Simulation summary

K2PtCl6-type Rb2MnCl6 by DFT-PBE => volume 29.0 Å³/atom; vs expt.: volume 26.45 Å³/atom (diffraction)